hafnium cobalt nickel silicide HfCoNiSi₃ (R3m), (0001) in-plane biaxial strain of +1% by PET-OMAD-S (machine-learned potential) (remark: without LO-TO splitting) → highest zone-center phonon 347 cm⁻¹
In (R-3m) by r2SCAN → density of states within about 0.2 eV of the Fermi level 0.504 states/eV per atom, Drude plasma energy (mean over directions) 9.923 eV, Drude plasma energy (in the basal plane) 9.686 eV, Drude plasma energy (along c) 10.38 eV, resistivity times mean free path, ρλ (mean over directions) 7.611 10⁻¹⁶ Ω m², resistivity times mean free path, ρλ (in the basal plane) 7.918 10⁻¹⁶ Ω m²; vs experimental value: In (I4/mmm): plasma energy = 10.9 eV (unrestricted Drude plus two-Lorentz fit)
TiMoAl₄ intermetallic (Amm2) by r²SCAN+SOC → formation energy -0.34 eV per atom
Zr₈TaW intermetallic (P-1) by PBEsol → formation energy 0.07 eV per atom
titanium tantalum gallium carbide Ti₃TaGa₂C₂ (P3m1) by LDA → volume 13.2 Å³ per atom
titanium tin selenide TiSnSe₄ (P222₁) by PBEsol → bulk modulus 15 GPa
Ta2Ru2NiCo3 (C2/m) by r2SCAN → mean distance from the Ni site to its 12 nearest neighbours 2.625 Å
Au₂HgGeTe₄ (I-42m), [100] axis strained uniaxially by -0.5% by r²SCAN+SOC → density of states within about 0.2 eV of the Fermi level 0.099 states/eV per atom
Zn₃S₂Te (P3m1) by PBEsol on HSE06 bands + SOC → electron mobility at 300 K (mean over directions) 456.4 cm²/(V s), electron mobility at 300 K (in the basal plane) 445.1 cm²/(V s), electron mobility at 300 K (along c) 479.0 cm²/(V s), electron mobility at 300 K (in the strained plane, on average) 445.1 cm²/(V s), electron mobility at 300 K (normal to the strained plane) 479.0 cm²/(V s), hole mobility at 300 K (mean over directions) 105.7 cm²/(V s)
cadmium manganese chloride Cd₂MnCl₆ (P-31m) by DSH → calculated band gap 6.12 eV
rubidium barium tantalum oxide RbBa₂TaO₅ (Immm), (010) in-plane biaxial strain of +1.6% by r2SCAN → longest distance from Ba to its first shell of neighbours 2.768 Å, strain normal to the (010) plane -1.196 %
Mo₂Si₃C₅ (R3m), (0001) in-plane biaxial strain of -1% by HSE06 → calculated band gap 0.00 eV
beta-SrCN₂ by TPSS → electron effective mass 0.59 electron masses
BeZn3Te4 (P-43m), +1.5% biaxial strain in the (111) plane, other dimensions held by mBJ → calculated smallest direct gap 2.618 eV
TlHTe (P-1) by HSE06+D3 → volume 30.7 Å³ per atom
GaAlS2Se (Cm), -0.5% biaxial strain in the (100) plane by LDA → lowest optical phonon at the zone centre (negative if imaginary) 87.49 cm⁻¹
In2Al5P3As4 (R3m) by PBEsol → transverse speed of sound in a polycrystal 3.105 km/s, elastic Debye temperature 361.1 K
Sr2PdAl (R3m) by r²SCAN+D3(BJ)-ATM+SOC → formation energy -0.47 eV per atom
ordered PbGe₁.₅Si₁.₅ (Pm) by HSE06 → density of states within about 0.4 eV of the Fermi level 0.048 states/eV per atom, highest zone-centre vibration of the computed cell 398.7 cm⁻¹
ordered RbCuS₀.₅Se₀.₅ (Amm2), lattice parameters set to Cs₂Cu₂SSe values by r2SCAN (remark: without LO-TO splitting) → highest zone-center phonon 392 cm⁻¹
AgCu₅ intermetallic (P4/mmm), [110] axis strained uniaxially by -1.5% by PET-OMAD-S (machine-learned potential) → energy relative to the unstrained cell 0.733 meV/atom, uniaxial stress, positive in tension -1.240 GPa
Ti₃Ni₂Ag₃ intermetallic (P-62m) by EAM (force field) → volume 16.3 Å³ per atom
Y₃SiC (Pm-3m) by r2SCAN → lowest optical phonon at the zone centre (negative if imaginary) 122.5 cm⁻¹
ScYTa2O8 (P2) by r2SCAN → mean distance from the Sc site to its 8 nearest neighbours 2.383 Å